ordered Ge₀.₂₅Si₀.₇₅O₂ in C2/m, No. 12, +1.5% biaxial strain parallel to (100), zero out-of-plane strain by GGA-PBEsol → hole mass (harmonic mean over directions) 1.270 m_e, energy relative to the unstrained cell 7.492 meV/atom, mean in-plane stress, positive in tension 10.08 GPa
NiAg in R3̄m, No. 166, (112̄0)-plane biaxial strain: +3% by GGA-PBEsol → density of states at the Fermi level 1.068 states/eV per atom, mean Fermi velocity 3.233 10⁵ m/s
ordered Ga₀.₅Sc₀.₅N in P4̄m2, No. 115 by PBE+D3(BJ) → energy of formation -1.03 eV/atom
Na₂PtO₃ in Fddd, No. 70, (001)-plane biaxial strain: -1% by GGA-PBE → lattice constant a 6.401 Å, lattice constant b 8.980 Å, lattice constant c 19.14 Å, density 6.979 g/cm³, mean distance to the nearest neighbour 2.149 Å, shortest distance from O to its first shell of neighbours 2.069 Å; vs lab value: Na2PtO3 (Fddd): a = 6.282, b = 9.062, c = 18.838 Å (diffraction, on the paper's own axes)
CaIn₂ in P6₃/mmc, No. 194 by GGA-PBE → volume 27.8 Å³/atom
CdSnSiGeO7 in P1 by GGA-PBEsol → volume 12.5 Å³/atom
PdTaNbS6, sheet, +1.5% uniaxial strain along a shortest lattice vector by PET-MAD-S 1.6 (machine-learned potential) → energy relative to the unstrained cell 2.161 meV/atom, uniaxial stress, positive in tension 1.371 N/m
monoclinic TiO in C2/m, No. 12, (001)-plane biaxial strain: -3% by PET-MAD-S 1.6 (machine-learned potential) → energy relative to the unstrained cell 26.62 meV/atom, mean in-plane stress, positive in tension -13.98 GPa
Ag₄InGe in P6̄m2, No. 187 by BLYP → calculated band gap 0.00 eV
CoPd in P6̄m2, No. 187 by GGA-PBE → net moment 1.08 μB/atom; vs lab value: CoPd (phase not stated): saturation moment per atom = 1.16 μB
TiSTe, sheet, +1.5% uniaxial strain in its plane, at right angles to a shortest lattice vector by PET-OMat-S (machine-learned potential) → energy relative to the unstrained cell 1.314 meV/atom, uniaxial stress, positive in tension 0.767 N/m
TiGeO₄ in F4̄3m, No. 216 by GW (G0W0 from PBE) → calculated smallest direct gap 6.946 eV
Sn4S2SeTe in C2/m, +1% biaxial strain in the (100) plane by PET-OMat-S (machine-learned potential) → energy relative to the unstrained cell 0.880 meV/atom, mean in-plane stress, positive in tension 0.519 GPa
AlB2-type WB₂ in P6/mmm, No. 191 by GGA-PBEsol → density of states within about 0.2 eV of the Fermi level 0.456 states/eV per atom
AlN in F4̄3m, No. 216 by GGA-PBE (remark: without LO-TO splitting) → top optical phonon 637 cm-1; vs lab value: AlN (F-43m): highest zone-centre phonon = 646 cm⁻¹ (film, infrared spectroscopic ellipsometry)
Sc₅InN₆ in P2/m, No. 10 by GGA-PBE → mean electron mass 0.28 m_e
CrTiMoN₃ in P3m1, No. 156 by RPBE → density of states within about 0.2 eV of the Fermi level 0.460 states/eV per atom, spin polarisation near the Fermi level -20.47 %, largest spin moment on one atom 2.066 μB
ScAg₂Mg in Fm3̄m, No. 225 by GGA-PBE → density 6.119 g/cm³, mean distance to the nearest neighbour 2.929 Å, lattice constant a 6.763 Å, mean distance from the Mg site to its 8 nearest neighbours 2.929 Å
Y₃AlN₄ in R3̄m, No. 166 by GGA-PBEsol → density 5.666 g/cm³, mean distance to the nearest neighbour 2.320 Å, lattice constant a 3.325 Å, lattice constant c 32.11 Å, mean distance from the Y site to its 6 nearest neighbours 2.385 Å
Cs2CuF6 in Fm-3m, -4.5% biaxial strain in the (001) plane, other dimensions held by GGA-PBEsol → net moment 0.11 μB/atom
Co₂Ni₂Cu₄Al₇ in P3m1, No. 156 by MACE-MPA-0 (machine-learned potential) (remark: without LO-TO splitting) → top optical phonon 347 cm-1
ZnSnO₃ in Pnma, No. 62, cell parameters taken from CdSnO₃ by r²SCAN → mean distance to the nearest neighbour 1.978 Å, mean distance from the Zn site to its 8 nearest neighbours 2.560 Å
CoSe in P6₃/mmc, No. 194, external pressure of 4 GPa by vdW-DF-C09 → lowest optical phonon at the zone centre (negative if imaginary) 105.8 cm⁻¹
Hf₃Nb₃Al₆C₁₀ in P3̄m1, No. 164 by SevenNet-l3i5 (machine-learned potential) (remark: without LO-TO splitting) → top optical phonon 840 cm-1
cubic InN, external pressure of 4.5 GPa by MACE-MPA-0 (machine-learned potential) → volume 15.6 Å³/atom; vs lab value: InN (P63mc) at ambient pressure: volume = 15.39 Å³/atom (diffraction)
hieratite (K₂SiF₆), (001)-plane biaxial strain: +3% by r²SCAN → volume 14.9 Å³/atom; vs lab value: unstrained K2SiF6 (Fm-3m): volume = 14.99 Å³/atom (diffraction)
ordered Sc₀.₆In₀.₄N in R3̄m, No. 166, (0001)-plane biaxial strain: -1.5% by PBE+rVV10L → calculated band gap 1.06 eV
CuScSi₂O₆ in C2/c, No. 15 by GGA-PBEsol → mean distance from the Sc site to its 4 nearest neighbours 1.982 Å
Mn₂NiS₂Se in P3m1, No. 156 by GGA-PBE (remark: doubtful) → density of states within about 0.2 eV of the Fermi level 0.511 states/eV per atom, spin polarisation near the Fermi level 26.08 %, largest spin moment on one atom 3.871 μB
hcp Y in P63/mmc, at 8 GPa by GGA-PBE → calculated band gap 0.00 eV; vs lab value: Y (α, P63/mmc) at ambient pressure: band gap = 0 eV (a metal, no gap)
FeRhNi2 in P3m1 by GGA-PBEsol → calculated band gap 0.00 eV
LaMn2Ge2 in I4/mmm, -3% biaxial strain in the (001) plane by MACE-MPA-0 (machine-learned potential) → energy relative to the unstrained cell 9.307 meV/atom, mean in-plane stress, positive in tension -2.719 GPa